r2SCAN run on Sr2FeMoO6 (space group I4/mmm) finished: cell volume per atom = 12 Å³ per atom; vs measured: volume 12.28 Å³/atom (diffraction)
MACE-MPA-0 (machine-learned potential) run on In6NSb2PAs2 (space group Cm), (001) plane strained biaxially by +2.4% finished: cell volume per atom = 29 Å³ per atom
HSE06 run on ZnAl2SnN4 (space group Pm), Pm order with 62% unlike pairs finished: cell volume per atom = 12 Å³ per atom
r2SCAN run on TaMo2Si3C6 (space group P3m1) finished: cell volume per atom = 12 Å³ per atom